Li2PbSnS2Se2 (space group P-421m) was studied in r²SCAN, where its average electron effective mass equals 0.77 m_0.
Within optB88-vdW, Y4Hf3 (space group I4/mmm) (remark: doubtful: it includes the strain energy of another functional's geometry) is found to have a formation energy per atom of 0.13 eV per atom.
Mn3Si (trimanganese silicide) (space group Pm-3n) (ferromagnetic order) was studied in GGA-PBEsol, where its atomic volume equals 10.7 Å³ per atom. Measurements on Mn3Si (Fm-3m) find a volume of 11.71 Å³/atom (diffraction).
HfTiTl4Al6 (space group I-42m) was studied in GGA-PBEsol, where its DOS within ~0.4 eV of E_F equals 0.486 states/eV per atom.
Within SOGGA, In2Al4As5Sb (space group P3m1) is found to have a G_VRH of 30.78 GPa, a Hill Young's modulus E_H of 79.57 GPa, a C11 of 108.1 GPa, a C12 of 46.07 GPa and a C13 of 34.56 GPa.
Within GGA-PBEsol, Cr2CuN (space group Pmmn) is found to have an atomic volume of 9.9 Å³ per atom.
C3H6N8 (space group P-1) (at 3 GPa) was studied in r2SCAN+D3(BJ), where its length of lattice vector a equals 5.942 Å, its unit-cell parameter b equals 6.787 Å, its c lattice constant equals 7.737 Å, its crystal density equals 1.997 g/cm^3, its average nearest-neighbor distance ⟨d_NN⟩ equals 1.165 Å and its minimum first-shell distance around C equals 1.304 Å.
ordered Cd0.75Hg0.25S (space group Amm2) (biaxially strained by +0.75% in the (010) plane) was studied in v2-sregTM, where its median optical transition energy E_med equals 5.133 eV.
Ba2Ag2ZnO2S2 (space group I4/mmm) was studied in r²SCAN, where its average electron effective mass equals 0.21 m_0.
Within SCAN+rVV10, KYSiSe2S2 (space group P21) (remark: doubtful) is found to have an average electron effective mass of 1.41 m_0.
ScSi2 (scandium disilicide) (space group Cmcm) (+3% shear deformation between [010] and [100]) was studied in HSE, where its DOS within ~0.2 eV of E_F equals 0.297 states/eV per atom, its strain energy per atom equals 4.307 meV atom⁻¹ and its τ equals 2.700 GPa.
face-centered cubic argon was studied in HSE06+BSE, where its extinction coefficient k at 193 nm equals 0.000.
Within r2SCAN+SOC, Zr2WHf2C5 (space group R-3m) is found to have a DOS within ~0.4 eV of E_F of 0.199 states/eV per atom.
C16H4Br4N4 (space group P-1) was studied in r2SCAN+D4, where its calculated smallest direct gap equals 1.657 eV.
Within r2SCAN+D3(BJ), C4OS5 (space group Pc) (at 2 GPa) is found to have an average electron effective mass of 1.51 m_0.
Within HSE, InGaAl4Bi2Sb4 (space group Cm) is found to have a calculated band gap of 0.61 eV.